cubic Ba₂RuCoO₆ (Fm3̄m) / r²SCAN (remark: doubtful: it includes the strain energy of another functional's geometry) / formation energy -2.06 eV/atom
tetragonal Al₂SbP (I4̄2d), pressure: 1 GPa / HSE / calculated smallest direct gap 1.353 eV / median energy of the optical transitions 5.035 eV
cubic V₇Rh (Im3̄m) / DFT-LDA / Poisson's ratio (Hill average) 0.400
Pb2FeH6 (Fm-3m) / SCAN / onset of strong absorption (10 per μm) 2.758 eV / reflectance at 589 nm 30.29 % / refractive index at 589 nm 3.443 / extinction coefficient at 589 nm 0.126 / refractive index at 193 nm 1.480 / extinction coefficient at 193 nm 2.997
monoclinic ZnSiPBi (Cc) / GGA-PBEsol / volume 23.6 Å³/atom
tetragonal CaYFe₂O₅ (P4/mmm) / r²SCAN / density 4.957 g/cm³ / mean distance to the nearest neighbour 2.080 Å / lattice constant a 3.849 Å / lattice constant c 7.249 Å / mean distance from the Ca site to its 12 nearest neighbours 2.850 Å
orthorhombic Pd₂Pt₄Ge₃ (Amm2), [010] axis strained uniaxially by +2% / r²SCAN+rVV10 / density of states within about 0.2 eV of the Fermi level 0.220 states/eV per atom
YP (Cmcm) / DFT-LDA / volume 20.6 Å³/atom [measured: YP (Fm-3m): volume 22.69 Å³/atom (diffraction)]
tetragonal Zr₄RuRh (P4/mmm) / PET-OMat-S (machine-learned potential) / elastic constant C44 51.65 GPa / Poisson's ratio (Hill average) 0.322 / longitudinal speed of sound in a polycrystal 4.990 km/s / transverse speed of sound in a polycrystal 2.559 km/s / elastic Debye temperature 318.2 K
tetragonal CdSn₂O₃ (P4mm) / DFT-LDA / calculated band gap 0.27 eV
rhombohedral CaNi₄Sb₂ (R3̄m) / HSE / formation energy -0.39 eV/atom
hexagonal Cu₇Ag (P6̄m2), ε_biax = +0.75% in the (101̄0) plane / r²SCAN / volume 12.4 Å³/atom